## Nb2CSn MAX phase
DFT-PBEsol results
a: 3.231 angstrom
unit-cell edge length c: 13.75 angstrom
expt.: a = 3.227, c = 13.874 Å (synchrotron powder X-ray diffraction)

## Co2NiSi6 (P-3m1), iron dopant on a cobalt site (FeCo), 25% Fe
DFT-r2SCAN results
a: 3.762 angstrom
unit-cell edge length c: 9.271 angstrom
⟨d⟩ from the doped site to its 8 NNs: 2.301 angstrom
volumetric strain based on volume per atom: 0.314 %

## MgAu2TiGe2 (R3m), antimony dopant on a germanium site (SbGe) (4-fold site), 12.5% Sb
DFT-PBEsol results
a: 4.300 angstrom
unit-cell edge length c: 21.52 angstrom
⟨d⟩ from the doped site to its 4 NNs: 2.714 angstrom
volumetric strain based on volume per atom: 1.865 %

## GeSiO4 (Cmmm), under +1.6% of biaxial strain in the (001) plane ({001} on the underlying tetragonal axes)
DFT-PBE results
a: 6.224 angstrom
b: 6.301 angstrom
unit-cell edge length c: 2.776 angstrom